DFT results

Calculations on scandium aluminate (ScAlO3) (R3m, no. 160) (+1% uniaxial strain along [11-20]) with GLLB-SC yield a computed VBM–CBM gap of 7.31 eV.
Calculations on Ge3Si3N8 (Imm2) (-2.25% biaxial strain in the (001) plane) with PBE0@PBE yield a computed smallest direct gap of 4.155 eV.
Calculations on a 2D form of Cd2SSe with MS2 (remark: doubtful) yield a CBM depth below vacuum of 4.58 eV.
Calculations on Mn2CuAuSb2 (Cm, no. 8) with DFT (PBE) yield a minimum distance from Mn to its nearest neighbors of 2.631 Å and a maximum distance from Mn to its first-shell neighbors of 3.273 Å.
Calculations on AlGaIn2O6 (P-6m2, no. 187) (-1.5% biaxial strain in the (0001) plane) with DFT (PBE) yield an atomic volume of 11.4 A^3/atom.
With MACE-MPA-0 (machine-learned potential), we obtain for Na2O (P63/mmc) a ΔHf of -1.14 eV atom⁻¹. Experimentally, Na2O (anti-fluorite, Fm-3m) has a formation enthalpy of -99.4 kcal/mol (298 K).
With DFT (PBE), we obtain for hafnium oxide (HfO2) (P4_2/nmc, no. 137) (+3% shear strain between [100] and [001]) a mean nearest-neighbour (NN) spacing of 2.057 Å, a minimum distance from O to its nearest neighbors of 2.054 Å and a maximum distance from O to its first-shell neighbors of 2.071 Å.
Calculations on PbSnO2 (P4mm) (+2.4% biaxial strain in the (001) plane) with DFT (LDA) yield a strain energy of 9.378 meV atom⁻¹ and a half-trace of the in-plane stress tensor (compression negative) of 3.561 GPa.
Calculations on YAgO2 (P6_3/mmc, no. 194) (-1.5% biaxial strain in the (11-20) plane, other dimensions held) with PET-OMAD-S (machine-learned potential) yield a strain energy of 7.155 meV atom⁻¹ and a half-trace of the in-plane stress tensor (compression negative) of -4.870 GPa.
With PET-OMat-S (machine-learned potential), we obtain for Ge5Si3 (P3m1) (+2% biaxial strain in the (0001) plane) an atomic volume of 23.2 A^3/atom.
Calculations on AlInMgO4 (R3m, no. 160) with DFT (PBEsol) yield a ΔHf of -2.50 eV atom⁻¹.
Calculations on InMo3Te3 (P6_3/m, no. 176) (+2% uniaxial strain along [11-20], other dimensions held) with PET-OMAD-S (machine-learned potential) (remark: without LO-TO splitting) yield a top zone-centre optical mode of 267 cm^-1.
Calculations on MnSe (R-3m) (on the lattice of MnS) with DFT (PBEsol) yield a net magnetization of 0.00 μB/atom.
Calculations on WHfO5 (Pmn2_1, no. 31) with PBE0@PBE yield a computed VBM–CBM gap of 2.97 eV.
With DFT (r2SCAN), we obtain for zirconium disulfide (ZrS2) (Pca2_1, no. 29) (+0.75% uniaxial strain along [100]) a harmonic average of the effective mass of holes over crystal directions of 0.411 m₀, a strain energy of 0.538 meV atom⁻¹ and a uniaxial tensile stress (negative in compression) of 1.129 GPa.
Calculations on Zn3Se2Te (Imm2) with DFT (PBE) yield an effective mass of electrons of 0.08 m₀.
Calculations on SnPb2S2Te (Immm, no. 71) (-3% biaxial strain in the (001) plane) with DFT (PBEsol) yield a lattice parameter along the a axis of 4.119 Å, a b-axis length of 5.867 Å, a cell parameter along the c axis of 13.04 Å, a mass density of 7.642 g/cm3, a mean nearest-neighbour (NN) spacing of 2.911 Å and a minimum distance from Sn to its nearest neighbors of 2.878 Å.
With DFT (PBE), we obtain for AlAg2Co2P (P3m1, no. 156) a DOS near EF (about ±0.2 eV) of 0.701 states/eV per atom.
With MACE-MPA-0 (machine-learned potential), we obtain for Ni3Pd (C2/m, no. 12) a K0 of 195 GPa.
Calculations on Al3Sc5N8 (P-6m2, no. 187) (P-6m2 order with 75% unlike pairs) with DFT (r2SCAN) yield a lattice parameter along the a axis of 3.597 Å, a cell parameter along the c axis of 17.41 Å, a mass density of 3.555 g/cm3 and a mean nearest-neighbour (NN) spacing of 2.077 Å.
Calculations on BiMn2CuSe4 (Cm, no. 8) with DFT (LDA) yield a harmonic average of the effective mass of holes over crystal directions of 1.333 m₀ and a maximum spin magnetic moment on a single atom of 4.198 μB.
With SevenNet-l3i5 (machine-learned potential), we obtain for gadolinium orthogallate (GdGaO3) (C2/m, no. 12) a K0 of 132 GPa.
With optB88-vdW, we obtain for Pt4Co2Ge3 (Amm2) (remark: doubtful: it includes the strain energy of another functional's geometry) a ΔHf of -0.22 eV atom⁻¹.
Calculations on ZnMnOS (P3m1, no. 156) (-2.25% uniaxial strain along [0001]) with DFT (PBE) yield a maximum spin magnetic moment on a single atom of 4.422 μB, a strain energy of 2.793 meV atom⁻¹ and a uniaxial tensile stress (negative in compression) of -2.243 GPa.
With PBE+D3, we obtain for In5P4As (R3m, no. 160) (-1.5% biaxial strain in the (0001) plane) a computed VBM–CBM gap of 0.15 eV.
With DFT (LDA), we obtain for GaMo6As (Pm-3, no. 200) a computed VBM–CBM gap of 0.00 eV.
Calculations on ZrWN2 (P-3m1) with SevenNet-l3i5 (machine-learned potential) yield a K0 of 326 GPa.
Calculations on CuPt (P4mm, no. 99) (-4.5% uniaxial strain along [100]) with MEAM (force field) yield an atomic volume of 13.4 A^3/atom.
With DFT (LDA), we obtain for indium nitride (InN) (F-43m, no. 216) (-2% uniaxial strain along [111]) an atomic volume of 15.1 A^3/atom. Experimentally, unstrained InN (P63mc) has a volume of 15.39 Å³/atom (diffraction).
Calculations on ZnAgYP2 (P3m1, no. 156) with SCAN yield a computed smallest direct gap of 1.014 eV.
Calculations on WMoS2Te2 (P-6m2) with DFT (LDA) (remark: doubtful) yield a Voigt–Reuss–Hill shear modulus of 27.40 GPa, an aggregate Young's modulus Y (VRH) of 70.61 GPa, an elastic modulus C11 of 144.3 GPa, an elastic modulus C12 of 97.96 GPa, an elastic modulus C13 of 13.82 GPa and an elastic modulus C33 of 57.46 GPa.
Calculations on BaCuTeF (P4/nmm) with DFT (LDA) (remark: without LO-TO splitting) yield a top zone-centre optical mode of 258 cm^-1.